First-principles data

With r2SCAN meta-GGA, we obtain for tetragonal Cu$_3$EuBa$_2$O$_6$ a net moment of 0.00 μB per atom. Calculations on ZnBaGe$_2$S$_6$ in P1, #1 with r2SCANh yield a calculated band gap of 3.61 eV. Calculations on RhGeAs in Pmn2$_1$, #31 with r2SCAN meta-GGA yield an energy of formation of -0.43 eV per atom. Calculations on MnLi$_3$P$_2$ in I-42d, #122 with r2SCAN meta-GGA yield a largest atomic moment of 3.75 μB, a magnetisation of 0.48 T, a size of the spin polarisation at Fermi level of 100 % and a lead of parallel spins over the best other order of 68 meV per magnetic atom. With r2SCAN meta-GGA, we obtain for La2Pd2Cd in P4/mbm a net moment of 0.00 μB per atom. With HSE06 under pressure (with r2SCAN's cells and pressures), we obtain for antifluorite K2O in Fm-3m a HSE06 gap's slope with the logarithm of the volume of -4.01 eV and a least direct HSE06 gap's slope with the logarithm of the volume of -5.54 eV. Calculations on AgLaO$_2$ in Pnnm, #58 with r2SCANh yield a volume of 16.4 Å³ per atom. With r2SCAN+rVV10, we obtain for Os$_4$LaKP$_4$ in Cmmm, #65 a density of 9.61 g/cm³, an energy above competing phases of 27 meV/atom, a cohesive energy of 6.01 eV/atom and a states at Fermi level of 0.35 per eV per atom. With r2SCAN+U, we obtain for fluorite-type manganous fluoride a net moment of 0.00 μB per atom. Calculations on La$_3$BC$_3$ in P4/mmm, #123 with r2SCAN meta-GGA yield an energy of formation of -0.33 eV per atom. Calculations on Na$_3$GaF$_6$ (sodium hexafluorogallate) in R-3, #148 with r2SCAN+rVV10 yield a volume of 12.3 Å³ per atom. Calculations on MgCuYTe$_3$ in R3m, #160 with r2SCAN meta-GGA yield a volume of 30.1 Å³ per atom. With r2SCANh, we obtain for KNaCaSn in P4/nmm a calculated band gap of 1.46 eV. With LAK, we obtain for AlSiP in Pnma a net moment of 0.00 μB per atom. With r2SCAN+rVV10, we obtain for hexagonal trisodium antimonide in P6$_3$/mmc, #194 an energy of formation of -0.56 eV per atom. Experiment gives it a formation enthalpy of -197.5 kJ/mol (298 K). With r2SCAN meta-GGA, we obtain for PtThGe in P-62m, #189 a net moment of 0.00 μB per atom. With r2SCAN meta-GGA, we obtain for FeCuYBaO$_5$ in P4mm, #99 an energy of formation of -2.44 eV per atom. With r2SCAN+rVV10, we obtain for BaAu2SnS4 in C2221 a density of 6.40 g/cm³, an energy above competing phases of -12 meV/atom and a cohesive energy of 4.09 eV/atom. In the lab, it shows a density of 6.34 g/cm³ (orthorhombic, calculated from lattice parameters). With HSE06 hybrid DFT, we obtain for BiTeI in Pnma a calculated band gap of 1.74 eV. When BiTeI (P3m1) is measured, the optical gap is 0.45 eV (295 K, indirect edge, includes participating phonon energy, absorption edge). With HSE06 hybrid DFT, we obtain for MgSrTe$_2$ in P2$_1$/c, #14 a calculated band gap of 2.71 eV. With HSE06 hybrid DFT, we obtain for CdCu$_2$O$_2$ in P4$_1$2$_1$2, #92 a calculated band gap of 1.42 eV. With GGA-PBE, we obtain for AuNa$_3$P$_2$ in C2/c, #15 (non-spin-polarized) a volume of 23.6 Å³ per atom. Calculations on Bi$_2$LaO$_4$Br in P4/mmm, #123 with r2SCAN+rVV10 yield a volume of 18.2 Å³ per atom. With r2SCAN linear response, we obtain for NiRbF$_4$ in Pmma, #51 a Curie-Weiss temperature by linear response of -131 K. Calculations on KNpO3 in Pm-3m with r2SCAN meta-GGA yield a net moment of 0.00 μB per atom. Calculations on NbAuS$_2$ in P-6m2, #187 with r2SCAN meta-GGA yield a bulk modulus of 115 GPa. Calculations on RbMgH$_3$ (rubidium magnesium hydride) in P6$_3$/mmc, #194 with HSE06 hybrid DFT yield a calculated least direct gap of 4.23 eV. With PBEsol+U+V, we obtain for FeO (iron monoxide) in Immm, #71 (element: Fe) a mean U by linear response of 6.64 eV, a mean V to the ligands by linear response of 0.71 eV and a d share of the valence-band top by PBEsol+U+V of 46 %. Calculations on Ru2VGa in I4/mmm with r2SCAN meta-GGA yield a ratio of the density of states at the Fermi level to its mean on the emptier side of 0.090 and a mean density of states on the emptier side of 0.59 per eV per atom. With r2SCAN+U, we obtain for MnFeO$_4$H$_2$ in Cc, #9 a density of 4.36 g/cm³ and an energy above competing phases of 20 meV/atom. With GGA-PBE, we obtain for Cr$_4$CN$_3$ in P-6m2, #187 an energy of formation of -0.42 eV per atom. With HSE06 hybrid DFT, we obtain for double perovskite Ca$_2$NaIO$_6$ a calculated least direct gap of 5.02 eV.